DFT results

r2SCAN meta-GGA run on monoclinic Ba2Cu2PaS5 (#12) finished: atomic volume = 23.4 A^3/atom
r2SCAN meta-GGA run on CaGaSn (P3m1) finished: atomic volume = 26.1 A^3/atom
r²SCAN+rVV10 run on RbCeNiS3 (Cmcm) finished: atomic volume = 24.7 A^3/atom
r2SCAN meta-GGA run on tetragonal VWMo6 (#123) finished: atomic volume = 15.4 A^3/atom
r²SCAN+rVV10 run on orthorhombic Tl3VSe2S2 (#42) finished: atomic volume = 27.7 A^3/atom
r2SCAN meta-GGA run on tetragonal Pt2NiGe (#123) finished: atomic volume = 13.9 A^3/atom
r2SCAN meta-GGA run on hexagonal LiEu4(CN2)3I3 (#194) finished: atomic volume = 19.7 A^3/atom; vs experiment: volume = 19.74 Å³/atom (293 K, diffraction)
r2SCAN meta-GGA run on tetragonal ScCoRhSi2 (#119) finished: atomic volume = 14.5 A^3/atom
r2SCAN meta-GGA run on hexagonal HfPdIn (#190) finished: atomic volume = 19.0 A^3/atom
r2SCAN meta-GGA run on rhombohedral Cm2SeF4 (#166) finished: atomic volume = 15.7 A^3/atom
r2SCAN meta-GGA run on monoclinic CaAu3AlSn (#15) finished: atomic volume = 21.7 A^3/atom
r2SCAN meta-GGA run on tetragonal Zr4ZnGa (#97) finished: atomic volume = 20.1 A^3/atom
r²SCAN+rVV10 run on Cs2CePmSe4 (P2/m) finished: atomic volume = 34.3 A^3/atom
r²SCAN+rVV10 run on Cs3(O2)2 (Fdd2) finished: atomic volume = 23.5 A^3/atom
r²SCAN+rVV10 run on C18H16CoN14O2 (P-1) finished: atomic volume = 9.7 A^3/atom
r2SCAN meta-GGA run on Zr4SnAsN2 (P-6m2) finished: atomic volume = 16.6 A^3/atom
r2SCAN meta-GGA run on Y4Pt2Zn5 (P2/m) finished: atomic volume = 21.2 A^3/atom
r2SCAN meta-GGA run on ErZnAl (P63/mmc) finished: atomic volume = 19.9 A^3/atom
r²SCAN+U run on trigonal TlCeMgCl6 (#163) finished: atomic volume = 31.6 A^3/atom
r²SCAN+rVV10 run on tetragonal La2MgTe4 (#122) finished: atomic volume = 31.4 A^3/atom
r²SCAN+rVV10 run on monoclinic C12H12O4 (#4) finished: atomic volume = 8.3 A^3/atom
r2SCAN meta-GGA run on monoclinic BaPd2Sn3 (#12) finished: atomic volume = 24.5 A^3/atom
r²SCAN+U run on Cs2MnNpO6 (I4/mmm) finished: atomic volume = 17.5 A^3/atom
r²SCAN+U run on trigonal NaCeCdCl6 (#163) finished: atomic volume = 28.2 A^3/atom
r2SCAN meta-GGA run on tetragonal CaRh2CuB (#123) finished: atomic volume = 14.1 A^3/atom
r²SCAN+U+rVV10 run on orthorhombic ordered TiI0.5BrCl0.5 (#31) finished: atomic volume = 28.9 A^3/atom
r2SCAN meta-GGA run on monoclinic GdCrOSe2 (#12) finished: atomic volume = 17.9 A^3/atom
r²SCAN+rVV10 run on orthorhombic K2MgBeP2 (#72) finished: atomic volume = 21.8 A^3/atom
r2SCAN meta-GGA run on Ba2Pd4GaSb3 (P-4m2) finished: atomic volume = 23.7 A^3/atom
r2SCAN meta-GGA run on monoclinic BaPb4Zr2Ti3O15 (#6) finished: atomic volume = 13.7 A^3/atom
r2SCAN meta-GGA run on Sc2ZrAl (P4/mmm) finished: atomic volume = 21.7 A^3/atom
r2SCAN meta-GGA run on ZrCo3B2 (R-3m) finished: atomic volume = 10.0 A^3/atom; vs experiment: ZrCo3B2 (P6/mmm): volume = 10.39 Å³/atom (diffraction)